{"compound": "Cu3Au-type MnPd₃", "method": "HISS", "calculated band gap [eV]": 0.0}
{"compound": "VW₂Si₆", "space_group": "I4/mmm, #139", "method": "vdW-DF3-opt1", "remark": "doubtful: it includes the strain energy of another functional's geometry", "E_form [eV per atom]": -0.4}
{"compound": "Ba2Ca2Sn2As3P", "space_group": "Cm", "method": "HSE06", "atomic volume [Å³ per atom]": 30}
{"compound": "LaCu₂Al₃", "space_group": "P6/mmm, #191", "system": "Pd-on-Cu substitution (Pd_{Cu}), 1 of 18 replaced", "method": "r²SCAN+rVV10", "DOS within ~0.4 eV of EF [states/eV per atom]": 0.293}
{"compound": "PtCu₂Al", "space_group": "I4̄m2, #119", "system": "Si-on-Al substitution (Si_{Al}), 1 of 8 replaced", "method": "HSE06", "DOS within ~0.4 eV of EF [states/eV per atom]": 0.275}
{"compound": "VOF₂", "space_group": "Pnn2, #34", "method": "LDA", "largest on-site spin moment [Bohr magnetons]": 1.115}
{"compound": "Cu₂ZnI₄", "space_group": "I4̄2m, #121", "system": "(1 0 1)-oriented surface, 10.6 Å thick", "measured": "Cu2ZnI4 (I-42m): band gap 3.1 eV (film, optical absorption)", "method": "HSE06", "calculated band gap [eV]": 3.4}
{"compound": "CoPtNi₂", "space_group": "I4/mmm, #139", "system": "(1 0 0)-oriented surface, 5.4 Å thick", "method": "PBEsol", "spin polarisation near the Fermi level [%]": -69.92, "largest on-site spin moment [Bohr magnetons]": 1.969}
{"compound": "Mn2Ru2Rh2SiGe", "space_group": "P-4m2", "method": "AM05", "net magnetization [Bohr magnetons per atom]": 1.0}
{"compound": "CaYRh₄Sn₂", "space_group": "P6̄m2, #187", "system": "(112̄0)-oriented surface, 6.7 Å thick", "method": "HSE06", "DOS within ~0.2 eV of EF [states/eV per atom]": 0.407}
{"compound": "YRh₂Pt", "space_group": "C2/m, #12", "system": "Al-on-Pt substitution (Al_{Pt}) (site 1 of 2), 1 of 9 replaced", "method": "HSE03", "DOS within ~0.4 eV of EF [states/eV per atom]": 0.544}
{"compound": "Sr₄GeS₅", "space_group": "I4, #79", "system": "neutral S vacancy (V_{S}) (6-fold site), calculated in a cell of 40 atoms", "method": "MGGAC", "calculated widest gap in the density of states around EF [eV]": 1.602, "calculated electronic gap between occupied and empty levels [eV]": 1.376}
{"compound": "PdAuIn₂", "system": "(110) film, ~12 Å thick", "method": "HSE06", "remark": "doubtful", "DOS within ~0.2 eV of EF [states/eV per atom]": 0.251}
{"compound": "Ba₂AuO₂Br", "space_group": "R3̄m, #166", "system": "Te-on-Br substitution (Te_{Br}), 1 of 4 replaced", "method": "PBEsol", "total magnetic moment per cell [Bohr magnetons]": 1, "largest on-site spin moment [Bohr magnetons]": 0.300}
{"compound": "CmCl₃", "space_group": "P6₃/m, #176", "system": "(0001)-oriented surface, 8.2 Å thick", "method": "r²SCAN", "valence band maximum below the vacuum level [eV]": 7.3}
{"compound": "Cd₇Se₃Te₄", "space_group": "P1, #1", "system": "Sb-on-Se substitution (Sb_{Se}) (site 2 of 3), 1 of 6 replaced", "method": "r²SCAN", "lattice parameter a [Å]": 4.521, "unit cell dimension b [Å]": 7.821, "lattice constant c [Å]": 13.65, "average nearest-neighbor distance at the 4-coordinate dopant site [Å]": 2.769, "volume change per atom [%]": 1.284}
{"compound": "Mg₂Rh", "space_group": "Cmcm, #63", "system": "(1 1 0)-oriented surface, 12.4 Å thick", "method": "r²SCAN", "⟨dNN⟩ [Å]": 2.642, "extent of the slab's atomic coordinates along the surface normal [Å]": 11.28, "closest atom–atom distance [Å]": 2.465}
{"compound": "ZnAlGaSiAs₄", "space_group": "I4̄, #82", "method": "SevenNet-0+D3(BJ) (machine-learned potential)", "atomic volume [Å³ per atom]": 22}
{"compound": "BaIn", "space_group": "Cmcm, #63", "system": "(0 1 0)-oriented surface, 12.4 Å thick", "method": "PET-OMat-S (machine-learned potential)", "E_surf [J m⁻²]": 0.2}
{"compound": "Pt5Pd2Zn", "space_group": "Pbam", "system": "Fe substituting for Pd, 1 in 8", "method": "HISS", "DOS within ~0.4 eV of EF [states/eV per atom]": 0.459, "spin polarisation near the Fermi level [%]": -25.62, "total magnetic moment per cell [Bohr magnetons]": 11.86, "largest on-site spin moment [Bohr magnetons]": 3.862}
{"compound": "Sr3Cu2AgZn3", "space_group": "P-62c", "method": "BEEF-vdW", "remark": "doubtful: it includes the strain energy of another functional's geometry", "E_form [eV per atom]": -0.2}
{"compound": "BaAl₂O₄", "space_group": "Ama2, #40", "measured": "BaAl2O4 (P63): optical gap 6.5 eV (roughly, at 10 K, by ultraviolet excitation spectroscopy, on a powder)", "method": "PBEsol", "calculated band gap [eV]": 3.9}
{"compound": "Sr₄Zn₃Ge", "space_group": "Pmm2, #25", "system": "neutral Zn vacancy (V_{Zn}) (site 1 of 3), 32-atom supercell, elemental reference states", "method": "PET-OMAD-S (machine-learned potential)", "formation enthalpy [eV]": 0.6}
{"compound": "LaSc₂Al₃", "space_group": "P4/mmm, #123", "system": "(1 1 0)-oriented surface, 9.8 Å thick", "method": "r²SCAN+SOC", "E_vac − EF [eV]": 3.1}